FePtP6 (P2/c) was studied in r²SCAN, where its formation energy from the elements equals -0.39 eV per atom.
ZnH(OH) (No. 62) was studied in r²SCAN, where its formation energy from the elements equals -0.73 eV per atom.
Within r²SCAN, Sr7Y5Os4O24 (No. 1) is found to have a magnetic moment per atom of 0.00 μ_B/atom.
Hg2(S3)(SO4) (No. 2) was studied in r²SCAN+rVV10, where its formation energy from the elements equals -0.71 eV per atom.
Within a learned potential, on a structure that the potential relaxed and DFT didn't, V4N5 (No. 87) is found to have a V_MLIP (MLIP-relaxed geometry, not DFT-relaxed) of 8.98 A^3/atom, a MLIP formation energy (MLIP-relaxed structure, no DFT relaxation) of -0.912 eV per atom and a MLIP energy above competing phases (MLIP-relaxed structure, no DFT relaxation) of 156 meV/atom.
Sc2Fe3Co (Cmcm) was studied in r²SCAN, where its calculated energy band gap equals 0.00 eV.
Gd3Lu4ScH8O8 (No. 115) was studied in r²SCAN, where its G-modulus equals 79 GPa and its Young's modulus E equals 200 GPa.
Mg4HfTi3N8 (No. 166) was studied in an optimally tuned hybrid with spin-orbit coupling, where its calculated energy band gap equals 1.25 eV.
Within r²SCAN+U, Ba4Cu3O6(SO4) (I-43m) is found to have a ρ_calc of 5.80 g/cm3 and a formation energy ΔEcp relative to the most competing phases of 148 meV/atom.
Al16Hf7GeO40 (No. 25) was studied in r²SCAN0, where its magnetic moment per atom equals 0.00 μ_B/atom.
Within the study of a defect (r²SCAN+rVV10, against HSE06's band edges), H at an interstitial site in Y2O2Te (No. 164) is found to have a defect formation energy at mid-gap under the most favorable growth conditions of 0.44 eV.
Within r²SCAN, a (0001)-oriented surface of KTh2Te2Se (No. 164) is found to have a surface energy σ of 0.42 J/m2.
In2V3Cl8 (No. 194) was studied in r²SCAN+rVV10 (remark: the magnetic order is undecided), where its maximum magnetic moment on an individual atom equals 2.44 μB, its μ0M equals 0.00 T and its lowest energy among non-FM spin configurations, referenced to FM equals -37.9 meV per magnetic atom.
Within r²SCAN+rVV10, Mg4In5 (No. 65) is found to have a ρ_calc of 5.43 g/cm3, a formation energy ΔEcp relative to the most competing phases of -1 meV/atom, a cohesive energy per atom of 2.41 eV per atom and a DOS at EF of 0.36 per eV per atom.
Within r²SCAN, tetragonal TlInSe2 is found to have an average volume per atom of 28.9 A^3/atom. In experiments on it, the volume is 27.77 Å³/atom (diffraction).
Sn12Ta5Se22 (No. 1) was studied in r²SCAN+rVV10 (remark: the magnetic order is undecided), where its magnetic moment per atom equals 0.00 μ_B/atom.